Task: estimate the MACE-MPA-0+D3(BJ) (machine-learned potential) result for BH8KO7 (space group P-1).
Answer: incompressibility 21 GPa

Task: estimate the SevenNet-l3i5 (machine-learned potential) result for LiNaO6Ta2 (space group R3).
Answer: incompressibility 104 GPa

Task: estimate the PBE result for rock-salt ZrC (space group Fm-3m).
Answer: incompressibility 230 GPa
In experiments on it, the bulk modulus is 220 GPa (single crystal, 298 K).

Task: estimate the EAM (force field) result for W2Co2CuAl3 (space group Pmmm) (remark: doubtful: it relaxed to a cell whose proportions differ from the given one's by over 8%).
Answer: incompressibility 144 GPa

Task: estimate the PET-OMat-S (machine-learned potential) result for Co4GeSi3 (space group P21).
Answer: incompressibility 175 GPa

Task: estimate the SevenNet-0 (machine-learned potential) result for Sr3BaHF7 (space group Amm2).
Answer: incompressibility 55 GPa

Task: estimate the PET-OMat-S (machine-learned potential) result for monoclinic HfO2 (space group P21/c).
Answer: incompressibility 209 GPa
Experimentally, HfO2 (P21/c) has a bulk modulus of 195 GPa (X-ray diffraction under pressure).

Q: What does PBEsol give for AlMoW (space group I4mm)?
A: The incompressibility is 215 GPa.

Q: What does PBE give for Mg5O6Zn (space group Cmmm)?
A: The incompressibility is 155 GPa.

Q: What does MACE-MPA-0 (machine-learned potential) give for Au2PbSe4 (space group I41/a)?
A: The incompressibility is 38 GPa.

Task: estimate the PBE+D3(BJ) result for Ga2SeTe (space group P-6m2).
Answer: incompressibility 29 GPa

Task: estimate the r2SCAN result for GaN3Y2 (space group P-3m1) (at 10 GPa).
Answer: incompressibility 221 GPa

Q: What does SevenNet-l3i5 (machine-learned potential) give for GaSb2Tl (space group P-4m2)?
A: The incompressibility is 36 GPa.

Q: What does PET-OMAD-S (machine-learned potential) give for AlLiO8W2 (space group P2)?
A: The incompressibility is 142 GPa.

Task: estimate the LDA result for S5SeSn6 (space group P-3m1).
Answer: incompressibility 64 GPa

Task: estimate the PBE+D3(BJ) result for Hf2SSe5Zr (space group P3m1).
Answer: incompressibility 38 GPa

Task: estimate the PBE result for L12 MnPt3 (space group Pm-3m).
Answer: incompressibility 216 GPa

Task: estimate the PET-OMAD-S (machine-learned potential) result for CNSiZr (space group P4/mmm).
Answer: incompressibility 191 GPa

Task: estimate the PBE+D3(BJ) result for AlBNSb (space group P-6m2).
Answer: incompressibility 74 GPa

Q: What does spline MEAM (force field) give for R8 Si (space group R-3) (remark: doubtful)?
A: The incompressibility is 165 GPa.
When it is measured, the bulk modulus is 108 GPa (Si-XII (r8), pressure derivative fixed at 5, compression).

Q: What does r2SCAN give for C2SiZr (space group P63mc)?
A: The incompressibility is 165 GPa.

Task: estimate the MACE-MPA-0 (machine-learned potential) result for In3GaAs3P (space group Amm2).
Answer: incompressibility 58 GPa

Task: estimate the PBEsol result for B2 HfRu (space group Pm-3m).
Answer: incompressibility 215 GPa

Q: What does Stillinger-Weber (force field) give for CdHg4S6Zn (space group Cm)?
A: The incompressibility is 67 GPa.